YAlO$_3$ in I4/mcm by PBEsol (remark: doubtful) → hole eff. mass (directional harmonic avg.) 0.968 m_0
Mo$_2$S$_3$ in P2$_1$/m, (100)-plane biaxial strain: -1.2% by PBE → longest Mo bond length in the first coordination shell 2.838 angstrom, perpendicular strain ε$_⊥$ along the (100) normal 0.793 %
stannite Cu$_2$ZnGeTe$_4$, P = 4 GPa by rSCAN → calculated bandgap energy 0.0 eV
In$_2$GaAlO$_6$ in Cm by PBE → volume 12 Å^3/atom
InBiS$_2$ in P$\bar{6}$m2 by PBEsol → softest optical mode frequency at q = 0 (negative if unstable) -48.93 cm-1
Sb4S2TeSeI4 in Pm, +2.4% shear deformation between [010] and [100] by PBE+D4 → electron band mass 0.31 m_0
BaCa$_2$S$_3$ in P$\bar{3}$m1 by WC → calculated E$_g$ (direct) 2.430 eV
1T-CrSe$_2$ by rev-vdW-DF2 → DOS near E$_F$ (about ±0.2 eV) 0.577 states/eV per atom, mean Fermi velocity ⟨v$_F$⟩ 3.705 10⁵ m/s, electron spin polarization in an energy window around E$_F$ 70.64 %, maximum site-projected spin moment 2.478 μB
Ir$_4$GeSi$_3$ in R3 by PBE (remark: doubtful: it includes the strain energy of another functional's geometry) → formation energy -0.4 eV/atom
OsSe2 in Pnnm by PBE → polycrystalline shear modulus in the Voigt-Reuss-Hill approximation 92.35 GPa, Young's modulus (Voigt–Reuss–Hill average) 228.0 GPa
rhombohedral Sb$_2$Se$_3$ by PBE+D3(BJ) → density ρ 6.074 g/cm3, mean nearest-neighbour (NN) spacing 2.836 angstrom, unit-cell edge length a 4.026 angstrom, c-axis lattice parameter 28.08 angstrom, average distance from the Se site to the atoms in its nearest-neighbour shell 2.889 angstrom [experiment: Sb2Se3 (R-3m): a = 4.02 Å (film, 15 nm, RHEED); Sb2Se3 (orthorhombic, Pnma): density = 5.84 g/cm³]
AuZn$_2$Sn$_2$ in Ccc2 by PBE → longest Au bond length in the first coordination shell 2.886 angstrom
ZnSnSb2 in I-42d, at 1 GPa by PBEsol → softest optical mode frequency at q = 0 (negative if unstable) 39.45 cm-1
ZrS$_2$, ultrathin sheet by PBE → softest optical mode frequency at q = 0 (negative if unstable) 142.8 cm-1
hcp Al by LDA → DOS near E$_F$ (about ±0.2 eV) 0.413 states/eV per atom, mean Fermi velocity ⟨v$_F$⟩ 15.30 10⁵ m/s, polycrystalline shear modulus in the Voigt-Reuss-Hill approximation 21.93 GPa, Young's modulus (Voigt–Reuss–Hill average) 60.11 GPa, C$_{11}$ 121.4 GPa, C$_{12}$ 59.92 GPa [experiment: Al (Fm-3m): Young's modulus = 70 GPa (bulk); Al (fcc, Fm-3m): shear modulus = 25 GPa (298 K)]
AuInSn in Cm, +3% biaxial strain in the (001) plane by LDA → longest Au bond length in the first coordination shell 2.926 angstrom, perpendicular strain ε$_⊥$ along the (001) normal -3.352 %